Computed values

Li8SrCdB4O12 (#10) was studied in PBEsol, where its CBM effective mass equals 0.72 m_0.
A 2D sheet of Ga4N3Cl3 (uniaxial strain εxx = -2%, x ∥ shortest lattice vector) was studied in PBE+D3(BJ), where its hole effective mass (harmonic mean over directions) equals 2.107 m_0.
the Hf-Mn-Sn compound HfMn6Sn6 (#191) (ε_biax = +0.75% in the (0001) plane) was studied in PBE, where its net spin moment equals 1.0 μB/atom.
In experiments on unstrained SrRuO3 (orthorhombic, Pnma), the density is 6.484 g/cm³. Within PBE, tetragonal SrRuO3 (#140) (ε_biax = -0.8% in the (100) plane) is found to have a unit-cell parameter c of 7.968 angstrom, a crystal density of 6.394 g/cc, an average distance from each atom to its closest neighbor of 2.106 angstrom, a shortest center-to-vertex distance in the O coordination polyhedron of 1.992 angstrom, a maximum first-shell bond length around oxygen of 1.999 angstrom and a strain perpendicular to the (100) plane of 0.751 %.
Within optB88-vdW, Sn4SSe2Te (#6) (using the Ge4SSe2Te cell parameters) is found to have a computed bandgap of 0.0 eV.
When ThSi2 (Cc (tetragonal, α), I41/amd) is measured, the formation enthalpy is -42 kcal/mol, or -0.607 eV/atom (298 K). thorium silicide (ThSi2) (#225) was studied in LDA, where its ΔEf equals 0.2 eV/atom.
Within MACE-MPA-0 (machine-learned potential), half-Heusler ScNiBi (F-43m) is found to have a bulk modulus of 96 GPa.
Measurements on SrBiS2F (P4/nmm) find a volume of 22.98 Å³/atom (300 K, diffraction). Within PBE+D3(BJ), SrBiS2F (P4/nmm) is found to have a cell volume per atom of 23 Å³ per atom.
lead zirconium titanium oxide (Pb2ZrTiO6) (#160) (ε_biax = -1% in the (0001) plane) was studied in PBE, where its cell volume per atom equals 14 Å³ per atom.
CoPt3GeSi3 (#6) (+2% (010) biaxial strain, out-of-plane dimension fixed) was studied in PBE, where its average distance from each atom to its closest neighbor equals 2.406 angstrom, its shortest center-to-vertex distance in the Ge coordination polyhedron equals 2.402 angstrom and its maximum first-shell bond length around germanium equals 2.820 angstrom.
Within PBE, Al2PSb (#160) (external pressure of 8 GPa) is found to have a lowest Γ-point phonon frequency excluding acoustic modes (imaginary reported as negative) of 56.34 cm-1.
Within PBEsol, TaVS5 (P2/m) is found to have a cell volume per atom of 20 Å³ per atom.